DFT results

NiFe3Mn [I4mm, tetragonal], (110)-oriented surface, 5.9 Å film
functional: PET-OMat-S (machine-learned potential)
γ_surf: 2.28 J/m²

Yb2Sb4O8BrCl [I4/mmm, tetragonal]
functional: BEEF-vdW
remark: doubtful: it includes the strain energy of another functional's geometry
enthalpy of formation: -1.81 eV atom⁻¹

CuMn4O8 [C2/m, monoclinic]
functional: r2SCAN meta-GGA
calculated electronic band gap: 0.00 eV

GaSF [P3m1, trigonal], nanosheet, 1 layer
functional: HSE06+D3(BJ)
remark: doubtful: it includes the strain energy of another functional's geometry
enthalpy of formation: -1.47 eV atom⁻¹

PbFCl-type CaFCl, neutral vacant chlorine site, under +1.2% of biaxial strain in the (001) plane, 24-atom cell
functional: r²SCAN+rVV10
calculated widest band gap in the vicinity of the Fermi level: 4.473 eV
calculated HOMO-LUMO gap: 0.736 eV

Mo2Ag6O7F3Cl [P3m1, trigonal], neutral vacant fluorine site, 38-atom cell
functional: HSE06 hybrid DFT
calculated widest band gap in the vicinity of the Fermi level: 2.556 eV
calculated HOMO-LUMO gap: 0.000 eV

Ag2MgTeSe4 [Imma, orthorhombic], (110)-oriented surface, 13.9 Å film
functional: v2-sregTM
work function Φ: 4.91 eV

4H-PbI2, nanosheet, 1 layer
functional: HSE06@PBE
calculated smallest direct gap: 3.580 eV
measured: PbI2 (P63mc): optical gap 2.58 eV (nanostructure, 3 layers, 3 nm, 4 K, exciton photoluminescence peak wavelength)